Computed values

According to PBE, SrFe2As2 (Sr-122) (I4/mmm, tetragonal) (remark: doubtful) has an out-of-plane (c-axis) ρλ product of 22.93 10⁻¹⁶ Ω m².
At the r2SCAN level, ZrSi2N4 (Pm, monoclinic) (-3.6% [010] uniaxial strain, lateral dimensions fixed) (remark: doubtful: the k-points may have missed a band edge, or a crossing of bands) shows a m_e* of 1.06 m0.
According to r2SCAN+rVV10, YNi2Si2 (I4/mmm, tetragonal) has a calculated energy band gap of 0.00 eV.
According to r2SCAN, In2GaPSb2 (I-4m2, tetragonal) (-1% uniaxial strain parallel to [001]) has an atomic volume of 29.7 Å³ per atom.
According to LDA, L12 Cu3Ag (Pm-3m, cubic) (+2% isotropic strain within the (001) plane) has a ⟨v_F⟩ of 8.537 10⁵ m/s.
According to r2SCAN, ZrTi3Si4 (Pm, monoclinic) (+0.5% isotropic strain within the (001) plane) has a calculated energy band gap of 0.00 eV.
At the SevenNet-l3i5 (machine-learned potential) level, NbTaC2 (P4/mmm, tetragonal) shows an atomic volume of 11.3 Å³ per atom.
At the PBE level, CdS (cadmium sulphide) (P3_121, trigonal) shows an E − E_ZB of 114.4 meV/atom.
At the LDA (VWN) level, Zr2CSe MAX phase shows a calculated energy band gap of 0.00 eV. In experiments on it, the band gap is 0 eV (211 MAX phase, hexagonal, metallic, no gap).
At the r2SCAN level, NaBS2 (Pmc21) shows an atomic volume of 21.5 Å³ per atom. In the lab, NaBS2 (R-3c) shows a volume of 20.65 Å³/atom (diffraction).
At the rev-vdW-DF2 level, Sn4C3Ge (P3m1, trigonal) (+2% uniaxial strain parallel to [1-100]) shows an atomic volume of 19.1 Å³ per atom.
According to EAM (force field), Ti2CuAl (P4/mmm, tetragonal) (-0.5% isotropic strain within the (001) plane) has an atomic volume of 16.0 Å³ per atom.
According to PBEsol, ScGaN2 (R-3m, rhombohedral) has a m_e* of 0.48 m0.
According to PBEsol, double perovskite Cs2CuBiCl6 (under 2 GPa) has a unit-cell edge length a of 10.20 Å, a ρ of 4.707 g/cm³, an average distance from each atom to its closest neighbor of 2.680 Å, a shortest Cl–X distance (X in the first shell) of 2.414 Å, a largest Cl–ligand distance in the first coordination shell of 2.684 Å and a volumetric change of -4.807 %.
According to PBEsol, MnSbO3 (R3m, rhombohedral) (-3% isotropic strain within the (0001) plane) has a (0001) out-of-plane strain of 2.273 %.
At the PET-OMat-S (machine-learned potential) level, In3GaBi4 (P-43m, cubic) shows a shear modulus (VRH average) of 12.98 GPa, an isotropic Young's modulus in the Voigt–Reuss–Hill (VRH) scheme of 34.19 GPa, an elastic modulus C11 of 41.84 GPa, an elastic modulus C12 of 25.78 GPa, an elastic modulus C44 of 17.91 GPa and an isotropic Poisson ratio (VRH) of 0.317.